Crystal & Symmetry & Case & experiment & Functional & Mean atomic volume [Å³/atom] \\
\hline
rocksalt MgS & No. 225 & -1% (001) biaxial strain & unstrained MgS (Fm-3m): volume = 17.61 Å³/atom (diffraction) & RPBE & 18.1 \\